cristobalite-type BPO4 (ε_biax = +3% in the (100) plane) was studied in PBEsol, where its calculated min. direct gap equals 7.110 eV.
cubic BAs [F-43m] (at p = 10 GPa) was studied in PBE, where its calculated min. direct gap equals 3.361 eV. When BAs (zinc blende, F-43m) at ambient pressure is measured, the smallest direct gap is 4.12 eV (300 K, spectroscopic ellipsometry).